First-principles data

- Mg6TiO8 in Fm-3m, [001] axis strained uniaxially by -1.5%: SevenNet-0 (machine-learned potential) atomic volume 10.3 Å^3/atom
- BeZnGe2N4 in I-4: PET-OMat-S (machine-learned potential) atomic volume 10.5 Å^3/atom
- Hf3NbPd8 in Immm: DFT-HSE06 calculated band gap 0.00 eV
- Ca5Pd in P-62m: HSE03 lowest zone-center optical phonon frequency (negative if imaginary) -47.18 cm⁻¹
- MgTaRh2 in Fm-3m: rev-vdW-DF2 calculated band gap 0.00 eV
- α-PbO2-type germanium dioxide: DFT-r2SCAN lowest zone-center optical phonon frequency (negative if imaginary) 199.3 cm⁻¹
- GaSbSeTe2 in C2/m: optB88-vdW electronic DOS in a window of about ±0.2 eV centered on the Fermi energy 0.081 states/eV per atom
- BaGa2Se2Te2 in Cccm: r2SCAN+SOC direction-averaged hole mass mh (harmonic mean) 0.549 m0
- Sc3Zr2TiCo6 in Cmmm, under biaxial strain of +2.4% in the (001) plane, other dimensions fixed: DFT-PBEsol (remark: without LO-TO splitting) top zone-centre optical mode 286 cm⁻¹
- L21 MnNi2Al: vdW-DF-C09 net magnetic moment μ 1.00 μB/atom
- KGaH4 (potassium gallium hydride) in F-43m: DFT-HSE06 atomic volume 16.8 Å^3/atom; vs measured: KGaH4 (Pnma): volume = 15.26 Å³/atom (diffraction)
- Li2AgAuSnS4 in I222: PET-OMAD-S+D3(BJ) (machine-learned potential) (remark: doubtful: it relaxed to a cell whose proportions differ from the given one's by over 8%) lowest zone-center optical phonon frequency (negative if imaginary) -58.28 cm⁻¹
- NiSbTe in P3m1: BEEF-vdW atomic volume 23.9 Å^3/atom
- BaZn3Ga in I4mm: WC (remark: doubtful: it includes the strain energy of another functional's geometry) enthalpy of formation -0.24 eV atom⁻¹
- SnHg2ZnTe4 in Pmm2: DFT-HSE06 conduction-band effective mass 0.18 m0
- Co4ZrTaSi4 in Cmmm, -0.8% (001) biaxial strain: PET-MAD-S 1.6 (machine-learned potential) (remark: without LO-TO splitting) top zone-centre optical mode 564 cm⁻¹
- MoSi2C3 in I-4m2: PET-OMAD-S (machine-learned potential) G_Hill 74.04 GPa, Hill Young's modulus EH 199.0 GPa, C11 335.6 GPa, C12 104.5 GPa, C13 171.7 GPa, C33 356.6 GPa
- Ta2Nb2Pt in Cm, [010] axis strained uniaxially by +1.2%: DFT-HSE06 electronic DOS in a window of about ±0.2 eV centered on the Fermi energy 0.619 states/eV per atom, strain energy 1.177 meV/atom, applied uniaxial stress (σ > 0 for tension) 2.076 GPa
- BaZrN2O8 in P-3m1: HLE16 (remark: doubtful) conduction-band effective mass 1.02 m0
- LaCuOTe in P4/nmm, on the lattice of AcCuOTe: DFT-HSE06 calculated minimum direct band gap 2.401 eV; vs measured: unstrained LaCuOTe (P4/nmm): band gap = 2.4 eV (powder, optical measurement)
- In2AlN3 in P-3m1, +1.6% (0001) biaxial strain: DFT-r2SCAN unit-cell parameter a 3.201 angstrom, c-axis lattice parameter 7.755 angstrom, D_calc 7.208 g/cc, mean nearest-neighbour distance 2.224 angstrom, smallest first-neighbour distance of nitrogen 2.148 angstrom, largest N–ligand distance in the first coordination shell 2.327 angstrom
- B2 PdAl in Pm-3m, +3.38% shear strain between [110] and [001]: MACE-MPA-0 (machine-learned potential) (remark: without LO-TO splitting) top zone-centre optical mode 235 cm⁻¹
- cubic strontium fluoride, shear strain of +1.5% between the [001] and [110] directions: HSE06+BSE EB of the lowest-lying direct exciton 1.286 eV, EX (lowest bright state) 7.821 eV, 589 nm refractive index with excitonic contributions included 1.562; vs measured: unstrained SrF2 (Fm-3m): refractive index = 1.442 (at 589 nm, 298 K)
- cubic potassium tantalate, shear strain of +2.4% between the [110] and [001] directions: DFT-r2SCAN (remark: without LO-TO splitting) top zone-centre optical mode 542 cm⁻¹; vs measured: unstrained KTaO3 (Pm-3m): highest zone-centre phonon = 543 cm⁻¹ (powder, 300 K, infrared reflectivity)